Within r²SCAN, CoPdNiSi6 (Imm2, orthorhombic) is found to have a formation energy of -0.33 eV atom⁻¹. Within rev-vdW-DF2, MoO3 (molybdenum trioxide) (Cmcm, orthorhombic) (at 2 gigapascals) is found to have a distance from oxygen to the furthest atom in its first coordination sphere of 1.941 Å and a ΔV/V of -4.978 %. BaAlGaO3Br2 (P-62c, hexagonal) was studied in SevenNet-0 (machine-learned potential), where its bulk modulus B equals 37 GPa. B20 cobalt monosilicide was studied in GGA-PBEsol, where its unit-cell parameter a equals 4.386 Å, its calculated density equals 6.849 g/cc, its mean nearest-neighbour distance equals 2.298 Å, its d_min(Si–first shell) equals 2.298 Å and its distance from silicon to the furthest atom in its first coordination sphere equals 2.715 Å. Measurements on it find a = 4.444 Å (B20) and a density of 6.5 g/cm³ (B20). Within r2SCAN+D3(BJ), In3Ga5Se6S2 (P3m1, trigonal) is found to have a unit-cell parameter a of 3.808 Å, a unit-cell parameter c of 32.57 Å, a calculated density of 4.998 g/cc, a mean nearest-neighbour distance of 2.492 Å, a d_min(In–first shell) of 2.505 Å and a distance from indium to the furthest atom in its first coordination sphere of 2.781 Å. Within GGA-PBEsol, Fe3Sn (P6_3/mmc, hexagonal) (magnetic moments reversed on every other (0001) plane) is found to have a mean atomic volume of 13.0 A^3/atom. Experiment gives Fe3Sn (P63/mmc) a volume of 13.98 Å³/atom (diffraction). GeBr4 (P-43m) (+4.5% biaxial strain in the (001) plane, other dimensions held) was studied in LAK (remark: doubtful), where its electron band mass equals 0.60 mₑ. Within B3LYP, Ruddlesden-Popper strontium orthostannate (I4/mmm, tetragonal) (-1% biaxial strain parallel to (100)) is found to have a theoretical minimum vertical band gap of 5.425 eV. In experiments on unstrained Sr2SnO4 (Cmce), the optical gap is 4.6 eV (roughly, at an unstated temperature, by optical absorption). TiTaNbCo9 (P4mm, tetragonal) was studied in LDA (remark: doubtful: it includes the strain energy of another functional's geometry), where its formation energy equals -0.32 eV atom⁻¹. ScPb2TaO6 (Pmm2) was studied in GGA-PBEsol, where its unit-cell parameter a equals 4.007 Å, its lattice parameter b equals 8.103 Å, its unit-cell parameter c equals 4.172 Å, its calculated density equals 9.028 g/cc and its mean nearest-neighbour distance equals 2.045 Å. Within GGA-PBE, tetragonal rubidium tantalate is found to have a bulk modulus B of 87 GPa. Within rigid-ion Morse (force field), ScAlO3 (scandium aluminate) (R3m, rhombohedral) (+2% uniaxial deformation along [11-20]) is found to have a mean atomic volume of 10.4 A^3/atom. As measured, unstrained ScAlO3 (Pnma) has a volume of 9.30 Å³/atom (283 K, diffraction). Within Tersoff (force field), ordered Ge0.3Si0.7 (Cm, monoclinic) (-2% biaxial strain parallel to (100)) is found to have an E_strained − E_unstrained of 10.04 meV atom⁻¹ and a mean in-plane stress σ∥ (positive = tensile) of -3.959 GPa. NaV2O5 (Pmmn, orthorhombic) was studied in LAK, where its max. atomic spin moment ms equals 0.587 Bohr magnetons. Within SevenNet-l3i5 (machine-learned potential), BaPbZr2O6 (P4/mmm, tetragonal) is found to have a bulk modulus B of 149 GPa. Within GFN1-xTB (tight binding), GeSi3 (P3m1) (+2% biaxial strain in the (10-10) plane, other dimensions held) is found to have an E_strained − E_unstrained of 10.07 meV atom⁻¹ and a mean in-plane stress σ∥ (positive = tensile) of 3.360 GPa.